DFT results

According to r²SCAN+rVV10, RuAsSe(001) surface (space group P-1, No. 2) has an E_surf of 1.3 J/m^2.
According to DFT-r2SCAN, NbW7 (space group P4/mmm) has a density of 17.80 g/cc, a formation energy ΔE_cp relative to the most competing phases of 1 meV atom⁻¹, a cohesive energy of 7.82 eV per atom and an electronic density of states at the Fermi level N(E_F) of 0.32 per eV per atom.
According to DFT-r2SCAN, BaNb3VO6 (space group P4mm, No. 99) (remark: the magnetic order is undecided) has a total magnetic moment per atom of 0.0 μ_B/atom.
According to r²SCAN with the coupling to phonons, In2AlS4 (space group Fd-3m, No. 227) (spin-orbit: if heavy) has a Sommerfeld constant from r2SCAN with any spin-orbit coupling correction included of 5.97 mJ/(mol K²).
At the r²SCAN+rVV10 level, mercury selenide (space group Pnma, No. 62) shows a ΔE_f of -0.2 eV per atom. Experimentally, HgSe (sphalerite, F-43m) has a formation enthalpy of -59.413 kJ/mol, or -0.30789 eV/atom (298 K).
At the DFT-r2SCAN level, ScOF (space group Pmn21) shows a modulus of rigidity of 77 GPa and an elastic modulus of 199 GPa.
At the r²SCAN+rVV10 level, (OF2)(SF6) (space group P-1, No. 2) shows a ΔE_f of -1.4 eV per atom.
At the r²SCAN+rVV10, for the best-conducting or the mean polarisation level, LiSc2HfO2N2 (space group R-3m, No. 166) shows a threshold energy for interband transitions to give ε″ = 1 (most conductive or averaged polarisation) of 1.51 eV and a ħω_p of the lowest plasmon (most conductive polarisation or polarisation average) of 2.29 eV.
At the DFT-r2SCAN level, the (0001) surface of Cu2PdTe3 (space group P63/mmc) shows an E_surf of 0.1 J/m^2.
At the DFT-r2SCAN level, Ba3Al6Si2O16 (space group C2, No. 5) shows a calculated VBM–CBM gap of 5.0 eV.
According to G₀W₀@r²SCAN (with r²SCAN's spin-orbit coupling added), barium metatantalate (space group Fm-3m, No. 225) has a calculated direct bandgap E_g,dir (G0W0 with SOC) of 3.54 eV and a calculated E_g,dir − E_g (G0W0+SOC) of 0.00 eV.
According to DFT-r2SCAN, IrPt3Cu4As (space group Amm2, No. 38) has a density of 14.61 g/cc, a formation energy ΔE_cp relative to the most competing phases of 153 meV atom⁻¹, a cohesive energy of 4.81 eV per atom and an electronic density of states at the Fermi level N(E_F) of 0.38 per eV per atom.
According to r²SCAN+rVV10, KScS2 (space group R-3m, No. 166) (temperature: 300, grain: 20) has a phonon thermal conductivity κ_ph in the direction where it is highest, from the Boltzmann equation with r2SCAN at 300 K of 7.86 W/mK, a mean κ_lat at 300 K with no phonon–isotope scattering (r2SCAN phonon BTE) of 6.92 W/mK, a four-phonon contribution to the total scattering rate of heat-carrying phonons at 300 K (BTE, r2SCAN) of 8.2 %, a phonon mean free path at which the normalized cumulative κ_L reaches 0.5 (BTE with r2SCAN, T = 300 K) of 14.5 nm, a r2SCAN-BTE κ_l ∥ a at 300 K of 7.86 W/mK and a BTE-calculated b-direction phonon thermal conductivity κ_ph at 300 K in r2SCAN of 7.86 W/mK.
According to DFT-r2SCAN, LaTcO5 (space group I41/amd) has a ΔE_f of -2.3 eV per atom.
According to DFT-HSE06, thortveitite-type lutetium pyrosilicate has a κ_ph(300 K) along a from HSE06 Boltzmann transport calculations of 11.29 W/mK, a b-axis lattice thermal conductivity at 300 K (HSE06, phonon BTE) of 7.83 W/mK, a κ_L,c (300 K, BTE, HSE06) of 10.23 W/mK, a mean free path above which phonons carry half of the heat at 300 K (Boltzmann transport, HSE06) of 71.2 nm, a mean phonon thermal conductivity κ_ph at 300 K for isotopically pure material (Boltzmann transport, HSE06) of 9.89 W/mK and a fraction of the scattering of heat-carrying phonons arising from four-phonon (4ph) processes in an HSE06 Boltzmann transport calculation at 300 K of 9.6 %. When it is measured, the thermal conductivity is 8.7 W/(m K) (polycrystal, 295 K, steady-state thermoreflectance).
According to DFT-r2SCAN, Cs2AgSbTe4 (space group Fddd, No. 70) has a bulk modulus B of 9 GPa.
According to DFT-HSE06, TcIrSi3 (space group Pna21) has a calculated smallest direct gap of 0.91 eV.
At the DFT-r2SCAN level, La2AlI3 (space group P-3m1) (remark: the magnetic order is undecided) shows a total magnetic moment per atom of 0.0 μ_B/atom.
According to DFT-r2SCAN, Sr3Sc2Ir2O12(001) surface (space group P42/n, No. 86) has an E_surf of 1.2 J/m^2.
At the phonons at Γ and the response to a field (r²SCAN+rVV10) level, Cd4Te3S (space group Pmm2, No. 25) shows an AMSET input static dielectric constant ε_0 of 10.5 and an effective polar phonon energy of 24 meV.
According to DFT-r2SCAN, Ga8ON7 (space group P3m1, No. 156) has a total magnetic moment per atom of 0.0 μ_B/atom.
At the DFT-r2SCAN level, Ta3Ru5 (space group Pbam, No. 55) shows a V/N of 15 Å³/atom.
According to DFT-r2SCAN, Sc2HfTi6 (space group P6/mmm, No. 191) has a maximum local magnetic moment of 0.57 μB, a saturation magnetization of 0.00 T, a magnitude of the spin polarisation P at the Fermi energy of 0.00 % and an E(lowest non-FM order) − E(FM) of -23 meV per magnetic atom.
According to DFT-PBEsol, ScTe3 (space group Cmcm, No. 63) has a total magnetic moment per atom of 0.0 μ_B/atom.